First-principles data

Q: What does rSCAN give for TaNi2Ga (#225)?
A: The calculated band gap E_g is 0.0 eV.

Task: estimate the DFT (PBEsol) result for CuAl2-type AgIn2 (at 4 GPa).
Answer: c-axis resistivity scaling figure of merit (ρ_0λ) 9.259 10⁻¹⁶ Ω m²

Task: estimate the DFT (PBE) result for B3 BeS.
Answer: cell volume per atom 14 Å³/atom

Task: estimate the GFN1-xTB (tight binding) result for Pt.
Answer: cell volume per atom 17 Å³/atom
In experiments on it, the volume is 15.08 Å³/atom (diffraction).